Calculated properties

PET-MAD-S 1.6 (machine-learned potential) run on Na₂ZnSiS₄ [No. 7] finished: V/N = 22.3 Å^3/atom
r²SCAN run on PbSn₂Be₂Te₅ [No. 107] finished: V/N = 28.7 Å^3/atom
Stillinger-Weber (force field) run on Zn3S2Se [P63mc], at 8 GPa finished: V/N = 19.4 Å^3/atom
HSE06 run on Ir₅NiCu₄ [No. 156] finished: V/N = 13.1 Å^3/atom
rev-vdW-DF2 run on ZnAs₂F₁₂ [No. 2], at 4.5 GPa finished: V/N = 11.1 Å^3/atom
PET-OMAD-S (machine-learned potential) run on PdCu2Sn4 [C2/m] finished: V/N = 19.5 Å^3/atom
rVV10 run on C₁₄H₁₆Cl₂N₂O₆ [No. 2], -1.2% biaxial strain in the (100) plane finished: V/N = 9.4 Å^3/atom [measured: unstrained C14H16Cl2N2O6 (P-1): volume 9.91 Å³/atom (180 K, diffraction)]
PET-MAD-S 1.6 (machine-learned potential) run on Sr₃Hg₂Sn₂ [No. 71] finished: V/N = 32.7 Å^3/atom
PBEsol run on Fe3Co [P2/m] finished: V/N = 11.1 Å^3/atom
HSE06 run on grumiplucite (HgBi₂S₄) finished: V/N = 26.6 Å^3/atom [measured: volume 25.32 Å³/atom (diffraction)]
PBEsol run on RuO2 [P42/mnm] finished: V/N = 10.3 Å^3/atom [measured: volume 10.46 Å³/atom (diffraction)]
PBEsol run on Sc3InGa2Al4Sb10 [C2] finished: V/N = 31.2 Å^3/atom